Computed values

1. vacancy-ordered double perovskite WCs₂Cl₆ (space group Fm3̄m): DFT-PBEsol average volume per atom 28.4 A^3/atom [experiment: volume = 29.87 Å³/atom (293 K, diffraction)]
2. yttrium lutetium oxide YLuO₃ (space group P3m1): PET-OMAD-S (machine-learned potential) average volume per atom 13.4 A^3/atom
3. Ca2FeSbO6 (space group P21/m): SevenNet-l3i5 (machine-learned potential) (remark: not the ground state) average volume per atom 12.1 A^3/atom
4. intermetallic WTaIrPt (space group Pmm2), at 12 GPa: SevenNet-0 (machine-learned potential) average volume per atom 15.3 A^3/atom
5. Ti3MoSi3Ge (space group Pm), -2% uniaxial strain along [100]: DFT-PBEsol (remark: doubtful: it relaxed to a cell whose proportions differ from the given one's by over 8%) average volume per atom 14.3 A^3/atom
6. magnesium cadmium zinc oxide Mg₂CdZn₂O₅ (space group R3m), +3% uniaxial strain along [0001]: DFT-PBEsol average volume per atom 12.8 A^3/atom
7. GaAlAsSb (space group Pmm2): DFT-PBEsol average volume per atom 25.8 A^3/atom
8. strontium copper cobalt oxide Sr₂CuCoO₆ (space group P4/mmm), -1% uniaxial strain along [100]: SevenNet-0 (machine-learned potential) average volume per atom 11.7 A^3/atom
9. tantalum niobium carbide Ta₄NbC₅ (space group I4/mmm), at 8 GPa: PET-OMAD-S (machine-learned potential) average volume per atom 10.7 A^3/atom
10. wurtzite InSb (space group P6₃mc), +1.2% biaxial strain in the (11-20) plane: rSCAN average volume per atom 35.9 A^3/atom [experiment: unstrained InSb (F-43m): volume = 33.98 Å³/atom (diffraction)]
11. tetragonal ZrO₂: r2SCAN+rVV10 average volume per atom 11.2 A^3/atom [experiment: volume = 11.16 Å³/atom (diffraction)]
12. intermetallic AuCuSn₂ (space group P6̄m2): DFT-PBE average volume per atom 21.5 A^3/atom
13. NbFeS₂Se₂ (space group P6̄m2): rVV10 average volume per atom 19.7 A^3/atom
14. lead zirconium titanium oxide Pb₂ZrTiO₆ (space group R3m), +0.8% biaxial strain in the (0001) plane: DFT-PBEsol average volume per atom 13.4 A^3/atom
15. Ba₃O₂Se (space group P3̄m1): WC average volume per atom 25.0 A^3/atom
16. W₂S₃Te (space group P3m1), P3m1 order with 20% unlike pairs: PET-MAD-S 1.6+D3(BJ) (machine-learned potential) average volume per atom 19.5 A^3/atom
17. Sn2Sc2Se5 (space group Cm): DFT-PBE average volume per atom 26.5 A^3/atom
18. Al₂PAs (space group R3m), -1.5% uniaxial strain along [11-20]: SevenNet-l3i5+D3(BJ) (machine-learned potential) average volume per atom 21.2 A^3/atom
19. intermetallic ScNbSn₄ (space group I422), -0.75% biaxial strain in the (110) plane: MACE-MPA-0 (machine-learned potential) average volume per atom 23.5 A^3/atom
20. molybdenum platinum selenide MoPtSe₄ (space group Cmmm): DFT-PBE average volume per atom 22.4 A^3/atom
21. GePb₃C₃Sn (space group Pmm2), -0.75% uniaxial strain along [100]: DFT-PBEsol average volume per atom 20.3 A^3/atom
22. SiGe₅N₈ (space group Pm), -0.75% biaxial strain in the (001) plane: DFT-r2SCAN average volume per atom 11.9 A^3/atom
23. niobium vanadium molybdenum silicide NbVMoSi₆ (space group P2): PET-MAD-S 1.6 (machine-learned potential) average volume per atom 13.4 A^3/atom
24. Nb₅MoCN₅ (space group P3m1), at 8 GPa: DFT-PBEsol average volume per atom 10.3 A^3/atom
25. intermetallic W₄Mo₃ (space group Fmm2): PET-OMAD-S (machine-learned potential) average volume per atom 15.6 A^3/atom
26. β-BiI (space group C2/m), +1.5% biaxial strain in the (001) plane: PBE+D3(BJ) average volume per atom 40.2 A^3/atom [experiment: unstrained BiI (C2/m): volume = 39.78 Å³/atom (diffraction)]
27. PbGe3Se2Te2 (space group C2/m): DFT-PBEsol average volume per atom 25.4 A^3/atom
28. Ca2SnTiO6 (space group P4/mmm): rigid-ion Morse (force field) average volume per atom 12.2 A^3/atom
29. intermetallic NaMnBi (space group P4/nmm), -1.5% biaxial strain in the (110) plane: PET-OMat-S (machine-learned potential) average volume per atom 26.8 A^3/atom
30. PtGe2Te3 (space group Immm): vdW-DF-cx average volume per atom 24.3 A^3/atom
31. Ge2SeTe (space group Cm), +0.75% uniaxial strain along [010]: DFT-PBEsol average volume per atom 24.1 A^3/atom
32. CoPtOSe (space group R3m), -1.2% biaxial strain in the (10-10) plane: DFT-PBE average volume per atom 14.1 A^3/atom